Calculated properties

In experiments on SnTe (Fm-3m), the volume is 31.45 Å³/atom (diffraction). At the r²SCAN level, rock-salt tin telluride [#225] shows a V/N of 32.3 Å3/atom.
At the r²SCAN level, Ga4AgCuAs2Te4 [#21] shows a V/N of 26.8 Å3/atom.